Within DFT-PBEsol, HfGeO4 in I41/a (+2.4% biaxial strain in the (001) plane) (remark: without LO-TO splitting) is found to have a top zone-centre optical mode of 731 cm-1.
Within PET-OMAD-S (machine-learned potential), La2LiZnSi2 in P-6m2 (remark: without LO-TO splitting) is found to have a top zone-centre optical mode of 436 cm-1.
Within MACE-MPA-0 (machine-learned potential), MgRh5 in P-62m (+2% biaxial strain in the (0001) plane, other dimensions held) (remark: without LO-TO splitting) is found to have a top zone-centre optical mode of 257 cm-1.
Within DFT-PBEsol, Ga5N2As3 in R3m (at 9 gigapascals) (remark: without LO-TO splitting) is found to have a top zone-centre optical mode of 640 cm-1.
ZrIrCoAl in F-43m (under biaxial strain of +1.2% in the (001) plane) was studied in DFT-PBEsol (remark: without LO-TO splitting), where its top zone-centre optical mode equals 296 cm-1.
Cu2GaIn3 in P-4m2 was studied in MACE-MPA-0 (machine-learned potential) (remark: without LO-TO splitting), where its top zone-centre optical mode equals 160 cm-1.
NaGeSb in P6_3mc (under biaxial strain of +2% in the (0001) plane) was studied in PET-OMat-S (machine-learned potential) (remark: without LO-TO splitting), where its top zone-centre optical mode equals 212 cm-1.
Within DFT-PBEsol, ScAgCuIn in F-43m (+2% equibiaxial strain in (001), other strain components zero) (remark: without LO-TO splitting) is found to have a top zone-centre optical mode of 202 cm-1.
Within EAM (force field), AgAl4 in I4/mmm (remark: without LO-TO splitting) is found to have a top zone-centre optical mode of 276 cm-1.
SrSbH in R3m was studied in PBEsol+D3 (remark: without LO-TO splitting), where its top zone-centre optical mode equals 1603 cm-1.
Within hybrid DFT (HSE06), PdSn in P6_3/mmc (lattice fixed to that of AuSn) (remark: without LO-TO splitting) is found to have a top zone-centre optical mode of 185 cm-1.
Within MACE-MPA-0 (machine-learned potential), TaCo2Ni in P4/mmm (remark: without LO-TO splitting) is found to have a top zone-centre optical mode of 249 cm-1.
Within PET-MAD-S 1.6 (machine-learned potential), CsRbGe2F6 in Pm (lattice fixed to that of CsKGe2F6) (remark: without LO-TO splitting) is found to have a top zone-centre optical mode of 569 cm-1.
Cs2NaHgF6 in Fm-3m (at 4 gigapascals) was studied in DFT (r2SCAN) (remark: without LO-TO splitting), where its top zone-centre optical mode equals 460 cm-1.
Within hybrid DFT (HSE06), Ba2CoAgC in P4/mmm (at 3 gigapascals) (remark: without LO-TO splitting) is found to have a top zone-centre optical mode of 652 cm-1.
TaPt8 in I4/mmm was studied in GFN1-xTB (tight binding) (remark: without LO-TO splitting), where its top zone-centre optical mode equals 155 cm-1.
Within DFT-PBEsol, Be3HgTe4 in P-43m (under biaxial strain of +3% in the (110) plane) (remark: without LO-TO splitting) is found to have a top zone-centre optical mode of 463 cm-1.
Within hybrid DFT (HSE06), NbCo4Al in F-43m (+0.75% strain applied along the [001] axis) (remark: without LO-TO splitting) is found to have a top zone-centre optical mode of 397 cm-1.
Within DFT (r2SCAN), Cu3Ir4Ga2 in P-3m1 (remark: without LO-TO splitting) is found to have a top zone-centre optical mode of 231 cm-1.
Ge3SSeTe4 in P3m1 was studied in rVV10 (remark: without LO-TO splitting), where its top zone-centre optical mode equals 281 cm-1.
Hf2MoN3 in Immm was studied in DFT (r2SCAN) (remark: without LO-TO splitting), where its top zone-centre optical mode equals 563 cm-1.
Within DFT-PBEsol, ZrTa2C in Cmmm (+2% equibiaxial strain in (001), other strain components zero) (remark: without LO-TO splitting) is found to have a top zone-centre optical mode of 735 cm-1.
AlAs (aluminum arsenide) in P4_2/mnm (-3.6% strain applied along the [110] axis) was studied in DFT (r2SCAN) (remark: without LO-TO splitting), where its top zone-centre optical mode equals 386 cm-1. When unstrained AlAs (zinc blende, F-43m) is measured, the highest zone-centre phonon is 363 cm⁻¹ (Raman).
TaNiGa in F-43m was studied in DFT (r2SCAN) (remark: without LO-TO splitting), where its top zone-centre optical mode equals 274 cm-1.